compound; symmetry; case; functional; remark; result; measured
HfVCl8; P2; -; PBE+D3(BJ); -; V/N 26 Å³ per atom; -
Hf2TiNbO8; P2; -; CHGNet 0.3.0 (machine-learned potential); -; B0 144 GPa; -
Ta2Nb2CrWN6; P-6; -; DFT-LDA; doubtful: it includes the strain energy of another functional's geometry; heat of formation -1.1 eV/atom; -
GeBiSbSe4; R3m; -; rev-vdW-DF2; -; calculated min. direct gap 0.382 eV; -
SrLa3As3S; P-6m2; -; DFT (PBEsol); doubtful: the cell is unstable against strain in DFT; "elastic constant C11 53.83 GPa; elastic constant C12 85.79 GPa; elastic constant C13 16.94 GPa; elastic constant C33 103.3 GPa; elastic constant C44 17.71 GPa"; -
9R Li; R-3m; -; DFT (PBEsol); -; V/N 20 Å³ per atom; volume = 21.06 Å³/atom (20 K, diffraction)
Cd3S2Se; P3m1; -1% biaxial strain in the (10-10) plane; PET-OMAD-S (machine-learned potential); -; "strain energy 1.184 meV/atom; average in-plane stress (σxx + σyy)/2 (tensile > 0) -0.739 GPa"; -
MoMnB2; I41md; -; DFT (PBE); -; heat of formation -0.5 eV/atom; -
ZrTi3O8; P1; -; LDA+U; -; calculated min. direct gap 2.931 eV; -
wurtzite ZnS; -; -; DFT (PBEsol); -; "lowest ω_opt(Γ) (< 0 if imaginary) 65.13 cm-1; mean electronic dielectric constant ε∞ 5.990"; ZnS (zincblende, F-43m): electronic permittivity = 5.35
LaScNb2O8; I-4; +3% uniaxial strain along [001], other dimensions held; MACE-MPA-0 (machine-learned potential); -; "strain energy 5.024 meV/atom; uniaxial normal stress (compression negative) 3.939 GPa"; -
TaNbB2; Amm2; +3% uniaxial strain along [100], other dimensions held; DFT (PBEsol); -; "D(E) averaged from about 0.2 eV below to about 0.2 eV above EF 0.219 states/eV per atom; strain energy 16.16 meV/atom; uniaxial normal stress (compression negative) 15.56 GPa"; -